Crystal & Space group & experimental value & Functional & Average volume per atom [A^3/atom] \\
\hline
CuI & P-3m1 & CuI (F-43m): volume = 27.74 Å³/atom (diffraction) & vdW-DF-cx & 26 \\
triclinic Cl4 H1 N1 & P$\bar{1}$ & - & r2SCAN+D4 & 22 \\